formula; symmetry; system; lab value; method; remark; result
Ni2AgCu3F12; Cmmm; -; -; PBE+U; -; max. atomic spin moment m_s 1.830 μB
ordered InAs0.75Sb0.25; Amm2; -; -; PBE; -; "lattice constant a 4.443 Å; unit-cell parameter b 8.894 Å; c 12.57 Å; density 5.388 g/cm3; mean nearest-neighbour (NN) spacing 2.695 Å"
ordered Ba0.5Ca0.5TiO3; Amm2; -; -; RPBE; -; electron effective mass 0.97 mₑ
NaAg2PS4; I-42m; uniaxial strain ε = -1.2% along [001]; -; HSE06@PBE; -; computed E_g^dir 3.236 eV
K2AuNbO4; P-6m2; -; -; PBE; -; average volume per atom 17.8 A^3/atom
K2OsCl4Br2; Imm2; external pressure of 2 GPa; -; revTPSS; -; "density of states within about 0.2 eV of the Fermi energy 0.474 states/eV per atom; spin polarisation of the electronic states near the Fermi level -99.09 %; max. atomic spin moment m_s 1.424 μB"
CoNiGeSi; Pmn21; ε_biax = -1.2% in the (001) plane; -; PBE; -; "lattice constant a 3.209 Å; unit-cell parameter b 5.259 Å; c 5.947 Å; density 7.225 g/cm3; mean nearest-neighbour (NN) spacing 2.299 Å; out-of-plane strain ε_⊥ for the (001) orientation 1.189 %"
Na6S5O; P31m; ε_biax = -1% in the (0001) plane; -; PBEsol; without LO-TO splitting; ω_max(Γ) 679 1/cm
ordered Hf0.5Ti0.5Si0.5Ge0.5; Pmm2; -; -; RPBE; -; computed E_gap 0.00 eV
TaW3Ag; Cm; uniaxial strain ε = +1% along [001]; -; r2SCAN; doubtful: the average over energy may be far from the value at the Fermi level itself, and can even change the other way; density of states within about 0.2 eV of the Fermi energy 0.618 states/eV per atom
In2AlAs3; P-3m1; -; -; vdW-DF-cx; -; density of states within about 0.2 eV of the Fermi energy 0.537 states/eV per atom
bismuth antimonate; Cmmm; ε_biax = -1.6% in the (001) plane; unstrained BiSbO4 (C2/c): volume 12.86 Å³/atom (293 K, diffraction); LDA; -; average volume per atom 14.0 A^3/atom
TiNbCu2; Pmm2; -; -; PBE; -; average volume per atom 14.9 A^3/atom
HfWCSi; R3m; -1.6% biaxial strain in the (0001) plane; -; PBEsol; -; "density of states within about 0.2 eV of the Fermi energy 0.541 states/eV per atom; average v_F 4.056 10⁵ m/s; E_strained − E_unstrained 5.516 meV/atom; mean in-plane stress σ_∥ (positive = tensile) -3.597 GPa"
NbSbCl; P3m1; -; -; TPSS; -; "density of states within about 0.2 eV of the Fermi energy 0.521 states/eV per atom; average v_F 4.305 10⁵ m/s"
Co7Cu; C2/m; uniaxial strain ε = +1% along [001]; -; vdW-DF-C09; -; magnetization M 1.40 Bohr magnetons per atom
CuGaBr4; -; sheet, +1% biaxial strain in its plane; -; optB88-vdW; -; ionization energy 5.60 eV
Cs2LiBiBr6; Fm-3m; uniaxial strain ε = -1% along [111]; -; PBEsol; -; computed E_gap 2.82 eV
MoCr2BiO8; C2/m; -; -; r2SCAN; -; magnetization M 0.42 Bohr magnetons per atom
Ni4MnFe3; I4/mmm; -; -; WC; -; computed E_gap 0.00 eV
TaNO; C2/m; -0.8% uniaxial strain along [100]; -; RPBE; doubtful; direction-averaged hole mass m_h (harmonic mean) 1.126 mₑ
Ta2NbCN2; P-6m2; -; -; PET-OMat-S (machine-learned potential); -; "G_H 195.2 GPa; Hill-averaged Young's modulus 484.4 GPa; single-crystal elastic constant C11 558.2 GPa; single-crystal elastic constant C12 166.1 GPa; single-crystal elastic constant C13 163.1 GPa; single-crystal elastic constant C33 723.4 GPa"
HfNbV2O8; P2; spins ferromagnetic; -; PBE; -; "density of states within about 0.4 eV of the Fermi energy 0.442 states/eV per atom; spin polarisation of the electronic states near the Fermi level 98.24 %; max. atomic spin moment m_s 1.225 μB"
Ba2ScNbO6; P4/mmm; uniaxial strain ε = -0.5% along [110]; -; r2SCAN; -; average volume per atom 14.0 A^3/atom